Formula, Symmetry, System, Functional, Remark, Result, expt.
PdMn2Hf3, P4/mmm, -, r²SCAN, -, a 3.196 Å; cell parameter along the c axis 9.601 Å; density 12.73 g/cm^3; mean nearest-neighbour distance 2.720 Å; separation of the closest pair of atoms 2.669 Å, -
In3Pt2RhLa3, P31m, "neutral native In interstitial (In_i), 27-atom host supercell, chemical potentials taken from the elemental phases", PET-OMat-S (machine-learned potential), doubtful: a label or description may not fit the structure that was computed, formation energy E_f 2.34 eV, -
AgAt, F-43m, "(110) surface, 7.0 Å film", PET-MAD-S 1.6 (machine-learned potential), -, surface energy σ 0.02 J m-2, -
SnP2O6F2, P-3, "nanosheet, layer number N = 1", r²SCAN+D3(BJ), -, VBM depth below vacuum 9.04 eV, -
VP2O7, P1, "neutral vanadium-on-P antisite, 40-atom host supercell, chemical potentials taken from the elemental phases", r²SCAN, -, formation energy E_f -0.39 eV, -
Nb5Ta2Ti, I4/mmm, "vanadium-for-Ti substitution, substituted fraction x = 1/4", r²SCAN+SOC, doubtful: it includes the strain energy of another functional's geometry, substitution energy 0.06 eV, -
Al2NbHf3C2, P3m1, -, HSE, -, "near-Fermi-level density of states (DOS, window half-width ≈ 0.4 eV) 0.248 states/eV per atom", -
Ga4Mn, R-3m, "Hf-for-Mn substitution (Hf_Mn), substituted fraction x = 1/6", HSE, -, "near-Fermi-level density of states (DOS, window half-width ≈ 0.4 eV) 0.226 states/eV per atom; spin polarization around the Fermi energy 4.66 %; total magnetization of the cell 1.27 μB; maximum site-projected spin moment 2.730 μB", -
Ca2CoSn8, P4/mmm, "neutral Sn-on-Ca antisite, 33-atom cell, from the pure elements", AM05, doubtful: it includes the strain energy of another functional's geometry, formation energy E_f 2.02 eV, -
ZrTa2AlC2, P63/mmc, "neutral Zr vacancy, 48-atom cell", HSE, "doubtful: the average over energy may be far from the value at the Fermi level itself, and can even change the other way", "near-Fermi-level density of states (DOS, window half-width ≈ 0.4 eV) 0.225 states/eV per atom", -
Cr3N2, R-3c, "neutral vacant N site (Va_N), 40-atom simulation cell", MS1, "doubtful: the average over energy may be far from the value at the Fermi level itself, and can even change the other way", "near-Fermi-level density of states (DOS, window half-width ≈ 0.4 eV) 0.949 states/eV per atom", -
pentavanadium octasulfide (V5S8), C2/m, "Ta-for-vanadium substitution (Ta_V) (site 2 of 3), substituted fraction x = 1/10", vdW-DF2, -, "near-Fermi-level density of states (DOS, window half-width ≈ 0.4 eV) 0.676 states/eV per atom; spin polarization around the Fermi energy 31.30 %; maximum site-projected spin moment 1.708 μB", -
In7PAs4Sb2, R3m, "neutral vacant In site (Va_In) (site 1 of 7), 42-atom simulation cell", r²SCAN, -, mean outward relaxation of the nearest neighbours around the defect -0.199 Å; max. displacement of host atoms 0.390 Å, -
trivanadium tetrasulfide (V3S4), P63/m, -, PET-OMat-S (machine-learned potential), -, mean atomic volume 16.7 A^3/atom, "volume 16.89 Å³/atom (100 K, diffraction)"
Sn2TeSe6, C2/m, "nanosheet, layer number N = 1", HSE06+D3, -, electron affinity (EA) 4.86 eV, -
Au4Tl2S3, Pmmn, "Pb-for-Au substitution (Pb_Au) (site 2 of 2), substituted fraction x = 1/16", GGA-PBEsol, -, computed largest gap near EF 0.573 eV; computed HOMO-LUMO gap 0.000 eV, undoped Au4Tl2S3 (phase not stated): band gap 1.63 eV (direct)